DFT results

Ca6ZrSe8 (Fm-3m, cubic) | DFT-r2SCAN | mean atomic volume: 27.2 Å^3/atom
Cu2TiTe3 (C2/m) | DFT-PBEsol | mean atomic volume: 22.4 Å^3/atom; vs expt.: volume 23.34 Å³/atom (diffraction)
Tb2Ni2In (Cmmm) | r²SCAN with the coupling to phonons | Sommerfeld coefficient γ (r2SCAN, SOC-corrected where applicable): 8.19 mJ/(mol K²)
LiScS2 (10-17) surface (R-3m, rhombohedral) | DFT-r2SCAN | specific surface energy: 0.52 J/m^2
Co3Sn2S2 (R-3m, rhombohedral) | DFT-r2SCAN | daylight transmittance at a film thickness of 200 nm: 0.00 % | plasmonic FOM (−Re ε/Im ε) at 555 nm: 0.00 | spectral reflectance at 555 nm: 42 % | absolute reflectance anisotropy between polarizations at 555 nm: 8 points
BiIrSe (P213) | r²SCAN+rVV10 | formation enthalpy: -0.33 eV atom⁻¹
RhSi2 (Fm-3m, cubic) | linear response in r²SCAN | λ: 0.92
ZnGa2GeN4 (I-42m, tetragonal) | Boltzmann equation in r²SCAN | proportion of κ_L due to wave-like phonon tunnelling at 300 K (Boltzmann equation, r2SCAN): 0.22 % | r2SCAN Boltzmann-transport lattice thermal conductivity anisotropy (highest/lowest direction) at 300 K: 1.05 | r2SCAN BTE phonon thermal conductivity κ_ph in the direction of poorest heat conduction at 300 K: 84.78 W m⁻¹ K⁻¹ | r2SCAN BTE mode-averaged phonon linewidth normalized by frequency at 300 K: 0.39 % | average lattice thermal conductivity at 300 K from the Boltzmann transport equation with r2SCAN: 86.11 W m⁻¹ K⁻¹ | mean phonon thermal conductivity κ_ph at 300 K and 20 nm grain size calculated with the r2SCAN functional: 11.1 W m⁻¹ K⁻¹
NdBiO2Cl2 (P4mm) | DFT-HSE06 | formation enthalpy: -2.23 eV atom⁻¹
SrCd2ZnSe4 (I-4, tetragonal) | DFT-HSE06 | calculated smallest direct gap: 2.12 eV
NbRhSi (112) surface (Pnma, orthorhombic) | DFT-r2SCAN | specific surface energy: 2.44 J/m^2
Nd2Ru3IrB4 (P-4m2) | Meep, on r²SCAN | wire-grid PER at 365 nm: 22.3 dB | TM transmittance of the wire-grid polarizer at 365 nm: 67 %
Li4Ti5V3O16 (P2/m, monoclinic) | r²SCAN+U | formation enthalpy: -2.91 eV atom⁻¹
thiospinel CuZr2S4 | DFT-r2SCAN | formation enthalpy: -1.55 eV atom⁻¹
Mn5B3 (I4/mcm, tetragonal) | DFT-r2SCAN | ratio of the two largest principal plasma energies (smaller/larger): 0.77 | flat-surface solar absorptance: 41 % | daylight transmittance at a film thickness of 200 nm: 0.00 % | plasmonic FOM (−Re ε/Im ε) at 555 nm: 0.09 | spectral reflectance at 555 nm: 58 % | absolute reflectance anisotropy between polarizations at 555 nm: 2 points
BaBi2O4 (C2/m, monoclinic) | r²SCAN+rVV10 | exfoliation energy: 22.2 meV/Å² | exfoliation energy excluding the vdW contribution: 6.9 meV/Å²
Th5CSb3 (P63/mcm, hexagonal) | DFT-r2SCAN | photon-energy span of the hyperbolic band: 0.00 eV | smallest eigenvalue of the plasma frequency tensor: 2.13 eV | ratio of the two largest principal plasma energies (smaller/larger): 0.50 | daylight transmittance at a film thickness of 200 nm: 0.00 % | plasmonic FOM (−Re ε/Im ε) at 555 nm: 0.00
Li5Sr3Ag2 (P4/mbm, tetragonal) | isotropic Eliashberg theory in r²SCAN | T_c (iso. Eliashberg, r2SCAN, incl. any SOC correction): 0.0 K
CsHf2Te6 (Immm, orthorhombic) | r²SCAN+rVV10 | ρ_calc: 6.98 g/cm³ | energy above the convex hull of competing phases: 35 meV atom⁻¹ | cohesive energy: 4.14 eV atom⁻¹ | density of states at the Fermi level: 0.12 per eV per atom
TlPdF6 (C2/c, monoclinic) | r²SCAN+rVV10 | net magnetization: 0.00 Bohr magnetons per atom
Ca3Zn4Ge4 (Immm) | DFT-r2SCAN | rigidity modulus: 44 GPa | E-modulus: 108 GPa
Zr4CN3 (C2/m, monoclinic) | DFT-r2SCAN | r2SCAN resistivity of a square wire of width 8 nm at 300 K: 23.0 μΩ·cm
SrCaSi4 (I-4m2, tetragonal) | DFT-r2SCAN | bulk modulus B: 62 GPa
Na2DyCl5 (Pnma, orthorhombic) | r²SCAN+rVV10 | bulk modulus B: 31 GPa
MgCd3S4 (P-43m, cubic) | r²SCAN+rVV10 | ρ_calc: 4.17 g/cm³ | energy above the convex hull of competing phases: 17 meV atom⁻¹ | cohesive energy: 3.26 eV atom⁻¹
MgGa2N2 (R-3m) | AMSET without the carriers' screening of phonons (r²SCAN's bands fitted to HSE06's, with spin-orbit coupling) | fraction of hole scattering due to polar phonons in the pure crystal at 300 K: 63 % | ratio of the maximum p-type power factor along the best axis to the worst-axis power factor at the same carrier concentration (AMSET, 300 K): 21.8 | AMSET best-axis power factor S²σ at optimal hole doping at 300 K: 46.2 μW/(cm K²) | σ (p = 10¹⁹ cm⁻³, 300 K, AMSET): 93 S/cm | AMSET-calculated mobility at 300 K for a hole concentration of 10¹⁹ cm⁻³: 58 cm2/V·s
Bi3InS6 (R3m) | r²SCAN+rVV10 | formation enthalpy: -0.50 eV atom⁻¹
La3FeO6 (Cmc21, orthorhombic) | DFT-HSE06 | calculated smallest direct gap: 4.73 eV | calculated fundamental gap including spin–orbit effects: 4.29 eV
Y4AgZn3 (R-3m, rhombohedral) | r²SCAN+rVV10 | a* minus b* in the CIE L*a*b* colour space: -1.1
BaCdS2 (100) surface (Pnma, orthorhombic) | r²SCAN+rVV10 | specific surface energy: 0.75 J/m^2
BaMg6Zn2 (P4/mmm) | vdW-DF-cx | formation enthalpy: -0.10 eV atom⁻¹
Ca5Ga2As6 (Pbam, orthorhombic) | r²SCAN with independent particles and HSE06's gap | difference in optical absorption threshold between polarizations: 0.09 eV | ε_∞ (IPA): 10.21 | maximum theoretical power conversion efficiency (PCE) of a solar absorber layer 500 nm thick: 14.7 % | optical absorption coefficient α at 589 nm: 9.31 per μm